With revPBE+D3, we obtain for orthorhombic TbFeO<sub>3</sub> (terbium iron oxide) (Pnma, No. 62) a volume of 11.4 Å³ per atom. Experimentally, it has a volume of 11.39 Å³/atom (diffraction). Calculations on orthorhombic GdScO<sub>3</sub> (gadolinium scandium oxide) (Pnma, No. 62) with RPBE yield a volume of 13.1 Å³ per atom. When it is measured, the volume is 12.47 Å³/atom (diffraction). Calculations on tetragonal Mo<sub>2</sub>N (molybdenum nitride) (I4<sub>1</sub>/amd, No. 141) with vdW-DF2 yield a volume of 12.9 Å³ per atom. Measurements on it find a volume of 11.76 Å³/atom (diffraction). With B3LYP, we obtain for chalcopyrite SnZnP<sub>2</sub> a volume of 23.8 Å³ per atom. Calculations on orthorhombic ScPrO<sub>3</sub> with LAK yield a volume of 13.4 Å³ per atom. In experiments on ScPrO3 (Pnma), the volume is 13.01 Å³/atom (298 K, diffraction). Calculations on orthorhombic intermetallic CePt (Cmcm, No. 63) with r2SCANh yield a volume of 24.5 Å³ per atom. In the lab, it shows a volume of 23.78 Å³/atom (diffraction). Calculations on L12 Rh<sub>3</sub>Ta with vdW-DF3-opt2 yield a volume of 14.5 Å³ per atom. In the lab, it shows a volume of 14.38 Å³/atom (diffraction). Calculations on orthorhombic Re<sub>3</sub>B (rhenium boride) (Cmcm, No. 63) with r2SCAN+D4 yield a volume of 12.2 Å³ per atom. Experimentally, Re3B (Cmcm) has a volume of 12.21 Å³/atom (diffraction). With r2SCAN+D4, we obtain for monoclinic InCl<sub>3</sub> (indium chloride) (C2/m, No. 12) a volume of 26.9 Å³ per atom. With BLYP, we obtain for monoclinic CrF<sub>2</sub> (chromium fluoride) (P2<sub>1</sub>/c, No. 14) a volume of 14.5 Å³ per atom. When it is measured, the volume is 12.96 Å³/atom (diffraction). With B3LYP, we obtain for CdI2-type TiCl<sub>2</sub> (remark: it relaxed far from the starting structure) a volume of 41.6 Å³ per atom. Calculations on monoclinic Cu<sub>4</sub>KAsS<sub>4</sub> (P2<sub>1</sub>, No. 4) with revPBE (remark: it relaxed far from the starting structure) yield a volume of 21.8 Å³ per atom. Experimentally, it has a volume of 19.65 Å³/atom (293 K, diffraction). Calculations on A15 AlNb<sub>3</sub> (Pm-3n, No. 223) with PET-MAD (a learned potential that was trained on r2SCAN), at its own relaxed structure and not DFT's yield a volume of 17.5 Å³ per atom. With RPBE, we obtain for euclase (BeAlSiO<sub>5</sub>H) a volume of 9.2 Å³ per atom. As measured, it has a volume of 8.67 Å³/atom (diffraction). Calculations on Mo2C (Pbcn) with RPBE yield a volume of 12.7 Å³ per atom. Calculations on tetragonal FeTe with vdW-DF-cx yield a volume of 20.5 Å³ per atom. In experiments on FeTe (P63/mmc), the volume is 17.67 Å³/atom (diffraction).